Simulation summary

r2SCAN-L predicts that triclinic Ag2Mo2O7 (space group P-1, No. 2) (+2% biaxial strain parallel to (100), zero out-of-plane strain) has a calculated band-gap energy of 2.30 eV. Experimentally, unstrained Ag2Mo2O7 (P-1) has a band gap of 2.63 eV (diffuse reflectance).
PBEsol gives monoclinic Zr2OsSi2 (space group C2/m, No. 12) a compression modulus of 180 GPa.
r2SCAN+rVV10 predicts that orthorhombic Sn3ZnO4 (space group Amm2, No. 38) has a CBM effective mass of 0.34 m_e.
HSE06 gives Pt2NiAuAl6 (space group P3m1) a formation energy of -0.85 eV per atom.
MACE-MPA-0 (machine-learned potential) gives trigonal Cu4Ag3Sn3 (space group P3m1, No. 156) a lowest zone-center optical phonon frequency (negative if imaginary) of 42.68 cm⁻¹.
LDA gives KBa2O6I (space group R-3) (remark: doubtful: the cell's symmetry or starting geometry may have kept it from a lower structure) a calculated direct band gap of 3.289 eV.
r²SCAN predicts that rhombohedral Hf2Zr2N3 (space group R3m, No. 160) (under uniaxial strain of +0.8% in the [0001] direction) has a V/N of 13.6 Å³ per atom.
optB86b-vdW predicts that triclinic C15H10O2 (space group P-1, No. 2) has a V/N of 9.2 Å³ per atom. In the lab, it shows a volume of 9.78 Å³/atom (296 K, diffraction).
PET-OMAD-S (machine-learned potential) predicts that trigonal HfZr3Sb2P2 (space group P3m1, No. 156) (under biaxial strain of -0.5% in the (10-10) plane) has an E(ε) − E(0) of 0.664 meV/atom and a ⟨σ∥⟩ (tension positive) of -1.024 GPa.
r²SCAN gives triclinic Fe4Co4SiGe3 (space group P-1, No. 2) (remark: doubtful: this method may have relaxed the cell to another structure than the given one) a largest on-site spin moment of 2.860 μB.
r2SCANh gives monoclinic CsAg2AuS2 (space group C2/c, No. 15) (in the unit cell of RbAg2AuS2) a calculated band-gap energy of 2.53 eV.
MS0 gives Ca2Co3Zn (space group R-3m) (remark: doubtful: it includes the strain energy of another functional's geometry) a formation energy of -0.03 eV per atom.
r²SCAN predicts that trigonal Ti5Cu3Ru2 (space group P3m1, No. 156) has a V/N of 14.9 Å³ per atom.
r2SCAN-L predicts that Lu2CS (space group R-3m) has a formation energy of -1.53 eV per atom.
PBEsol gives monoclinic BiAs3Se6 (space group P2_1/m, No. 11) (under biaxial strain of +0.75% in the (001) plane) a CBM effective mass of 0.14 m_e.
HSE06 predicts that rhombohedral KNaSrCaI6 (space group R3, No. 146) (under uniaxial strain of +1% in the [11-20] direction) has a calculated band-gap energy of 5.18 eV.
DD-PBE0 predicts that monoclinic MgHg2S3 (space group Cm, No. 8) (ordered Imm2 structure) has a calculated band-gap energy of 1.36 eV.
SevenNet-0 (machine-learned potential) gives tetragonal ZrNI (space group P4/nmm, No. 129) (remark: doubtful: it includes the strain energy of another functional's geometry) a formation energy of -1.42 eV per atom.
PBEsol+D3 gives tetragonal Sr2OTe (space group P4/nmm, No. 129) a calculated direct band gap of 1.858 eV.
vdW-DF-cx gives rhombohedral Sb4MnSe8 (space group R-3m, No. 166) (in the unit cell of Ti4MnSe8) a magnetic moment of 0.26 Bohr magnetons per atom.
r²SCAN predicts that Y5Ge3 (space group P63/mcm) has an a-axis lattice constant of 8.493 Å, a lattice parameter c of 6.439 Å, a crystal density of 5.469 g cm⁻³ and an avg. NN distance rNN of 2.956 Å. Experiment gives Y5Ge3 (P63/mcm) a = 8.49, c = 6.36 Å (D8_8) and a density of 5.57 g/cm³ (Mn5Si3 type, X-ray diffraction).
PBEsol predicts that rhombohedral In3Al2P2Sb3 (space group R3m, No. 160) has a formation energy of -0.13 eV per atom.
DD-RSH-CAM gives Ca2HfTiO6 (space group P4/mcc) a calculated band-gap energy of 5.62 eV.
r²SCAN predicts that Ba2NiO4 (space group Fd-3m) has a largest on-site spin moment of 2.014 μB.
HSE12 predicts that Nb2Co3Cu (space group R-3m) has an elastic constant C33 of 425.4 GPa, an elastic constant C44 of 104.6 GPa, a Voigt-Reuss-Hill Poisson ratio ν_VRH of 0.268, a polycrystalline longitudinal elastic wave velocity vl of 6.308 km s⁻¹, an isotropic aggregate VS of 3.550 km s⁻¹ and a θD from elastic constants of 504.7 K.
PET-OMat-S (machine-learned potential) predicts that Sc3Mn2Ag (space group P4/mmm) has a formation energy of -0.07 eV per atom.
HSE06 predicts that PbSeS (space group P2/m) (remark: doubtful: it includes the strain energy of another functional's geometry) has a formation energy of -0.29 eV per atom.
PET-OMat-S (machine-learned potential) predicts that Pb6CdSe7 (space group I4/mmm) has a G_Hill of 21.95 GPa, an E_Hill of 55.87 GPa, an elastic constant C11 of 69.63 GPa, an elastic constant C12 of 41.47 GPa, an elastic constant C13 of 11.45 GPa and an elastic constant C33 of 100.9 GPa.
r²SCAN gives cubic SrTlO3 (space group Pm-3m, No. 221) a compression modulus of 117 GPa.
PBEsol predicts that Pu2O3 (space group P-3m1) (+3.6% uniaxial strain along [11-20], other dimensions held) has an avg. NN distance rNN of 2.335 Å, a min. O–1NN distance of 2.277 Å and a maximum distance from O to its first-shell neighbors of 2.633 Å.
rVV10 predicts that monoclinic C4H9As7 (space group P2_1/m, No. 11) has a mean bond length between the As site and its 2 nearest neighbours of 2.102 Å.
PBEsol gives orthorhombic LaSc3O6 (space group Imm2, No. 44) (under biaxial strain of +0.5% in the (010) plane) a mh* (harmonic average over directions) of 1.068 m_e, an E(ε) − E(0) of 0.536 meV/atom and a ⟨σ∥⟩ (tension positive) of 1.644 GPa.